Simulation summary

When yttrium sesquisulfide (Y$_{2}$S$_{3}$) [P2$_{1}$/m] is calculated with hybrid DFT (HSE06), the calculated energy band gap is 2.46 eV. In the lab, Y2S3 (monoclinic, P21/m) shows a band gap of 2.58 eV. When NiPd$_{2}$Sb$_{4}$ [R$\bar{3}$m] is calculated with HSEsol, the calculated energy band gap is 0.00 eV. We ran optB88-vdW on PtMoHf$_{2}$ [P4/mmm] and found that its calculated energy band gap is 0.00 eV. When tetrachlorosilane (SiCl$_{4}$) [I$\bar{4}$3m] (at 0.5 GPa) is calculated with GW (G₀W₀@HSE06), the calculated energy band gap is 9.43 eV. When Ba2CuP2 [Cmc21] (+1.5% shear strain between [100] and [001]) is calculated with hybrid DFT (HSE06), the calculated energy band gap is 0.00 eV. When HgAuCsSe$_{2}$ [Cmme] (on the lattice of CsAuHgS2) is calculated with DFT (r2SCAN), the calculated energy band gap is 1.52 eV. When Ru3CuPtNi7 [Pmmm] is calculated with BEEF-vdW, the calculated energy band gap is 0.00 eV. When B2 AlPd [Pm$\bar{3}$m] (+1.6% biaxial strain in the (001) plane, other dimensions held) is calculated with GW (G₀W₀@PBEsol), the calculated energy band gap is 0.00 eV. When tetragonal YNbO4 [I41/a] (at 4 GPa) is calculated with hybrid DFT (HSE06), the calculated energy band gap is 5.57 eV. Experimentally, YNbO4 (C2/c) at ambient pressure has a band gap of 4.4 eV (transmittance). When Al$_{4}$NiPtAgCu [Pmmm] is calculated with vdW-DF-C09, the calculated energy band gap is 0.00 eV. When iron(II) pyrophosphate (Fe$_{2}$P$_{2}$O$_{7}$) [P2$_{1}$/c] is calculated with AM05 (remark: doubtful: the gap is so narrow that the bands may be crossed or inverted), the calculated energy band gap is 0.06 eV. We ran hybrid DFT (HSE06) on BaGe2Te3 [P-3m1] (on the lattice of BaSn2Te3) and found that its calculated energy band gap is 1.34 eV. When RuCaSrH$_{6}$ [F$\bar{4}$3m] is calculated with revPBE0, the calculated energy band gap is 4.60 eV. When SnAlPd$_{2}$ [P2$_{1}$/c] (-0.8% uniaxial strain along [001]) is calculated with hybrid DFT (HSE06), the calculated energy band gap is 0.00 eV. When α-krypton(II) fluoride (at 1.5 GPa) is calculated with HSE06+D3, the calculated energy band gap is 5.27 eV. We ran DFT (PBEsol) on ZrGaMg2 [I4/mmm] (on the lattice of ZrGaAl2) and found that its calculated energy band gap is 0.00 eV.